Compound & Symmetry & Case & Functional & Remark & Result & experiment \\
\hline
MgCdPb2P4 & I-4 & - & PET-MAD-S 1.6 (machine-learned potential) & - & bulk modulus 56 GPa & - \\
Rb₂CaMgAs₂ & P4̄m2 & - & PET-OMat-S (machine-learned potential) & - & energy of formation -0.74 eV/atom & - \\
SrMgTiPt₂ & I4̄m2 & - & vdW-DF2 & - & elastic constant C33 94.58 GPa; elastic constant C44 24.11 GPa; Poisson's ratio (Hill average) 0.342; longitudinal speed of sound in a polycrystal 3.577 km/s; transverse speed of sound in a polycrystal 1.755 km/s; elastic Debye temperature 206.4 K & - \\
RbKAuSb & P21/m & - & r2SCAN+D4 & doubtful: it includes the strain energy of another functional's geometry & energy of formation -0.57 eV/atom & - \\
chalcopyrite Ga₂AsSb & - & - & GGA-PBEsol & - & energy of formation -0.21 eV/atom & - \\
SrPb₂Bi & P4/mmm & - & GGA-PBEsol & doubtful & mean Fermi velocity 6.284 10⁵ m/s & - \\
Mn₂CoGe & F4̄3m & -3% biaxial strain in (001), no Poisson relaxation & DFT-LDA & - & density of states within about 0.2 eV of the Fermi level 0.855 states/eV per atom; mean Fermi velocity 1.394 10⁵ m/s; spin polarisation near the Fermi level 78.13 %; largest spin moment on one atom 2.245 μB; energy relative to the unstrained cell 34.85 meV/atom; mean in-plane stress, positive in tension -18.31 GPa & - \\
LaTe₂ & C2/m & +0.75% uniaxial deformation along [100] & MACE-MPA-0 (machine-learned potential) & - & volume 36.8 Å³/atom & unstrained LaTe2 (P4/nmm): volume = 31.74 Å³/atom (diffraction) \\
K₄Ca₂Cd₂BiSb₃ & Fmm2 & - & HISS & doubtful & hole mass (harmonic mean over directions) 0.349 m_e & - \\
CsHgInF₆ & P312 & - & HSE & - & computed smallest direct gap 5.065 eV & - \\
Sc2TaPt3 & Immm & - & SOGGA11 & - & volume 18.6 Å³/atom & - \\
CaSn₂Se₃ & P3̄m1 & - & DD-RSH-CAM & - & computed band gap 0.64 eV & - \\
AlTeS & Cmcm & under 4.5 GPa pressure & rMGGAC & - & density of states within about 0.2 eV of the Fermi level 0.183 states/eV per atom & - \\
HfIn₃N₄ & Pm3̄m & -0.8% biaxial strain parallel to (110) & GFN1-xTB (tight binding) & - & energy relative to the unstrained cell 1.344 meV/atom; mean in-plane stress, positive in tension -1.883 GPa & - \\
AlN & Fm-3m & -3% biaxial strain in the (110) plane & SG4 & - & volume 7.8 Å³/atom & unstrained AlN (P63mc): volume = 10.43 Å³/atom (diffraction) \\
TiWSe₂Te₂ & P3m1 & - & r2SCAN+rVV10 & - & energy of formation -0.62 eV/atom & - \\
Sn₃Te₂I₂ & C2/m & - & r2SCAN+rVV10 & - & volume 36.6 Å³/atom & - \\
Sc₂HfGa₅ & I4mm & - & GGA-PBEsol & - & energy of formation -0.56 eV/atom & - \\
PbMnBr₂I₂ & C2/m & lattice parameters set to PbCdBr₂I₂ values & HSE06+D3(BJ) & - & lowest optical phonon at the zone centre (negative if imaginary) 39.66 cm⁻¹ & - \\
Pb₂SiGe₃ & Imm2 & - & rev-vdW-DF2 & - & density of states within about 0.2 eV of the Fermi level 0.230 states/eV per atom & - \\
Na3InP2O8 & C2/m & - & SevenNet-0+D3(BJ) (machine-learned potential) & without LO-TO splitting & top optical phonon 1125 cm-1 & - \\
CaMg₂H₆ & P4/mmm & - & GGA-PBEsol & - & volume 11.6 Å³/atom & - \\
LiThNSe & R-3m & +6.75% shear strain between [11-20] and [1-100] & GGA-PBEsol & - & energy relative to the unstrained cell 11.37 meV/atom; shear stress 2.893 GPa & - \\
LiKMoO₄ & I4̄ & - & DFT-LDA & doubtful & mean electron mass 2.57 m_e & - \\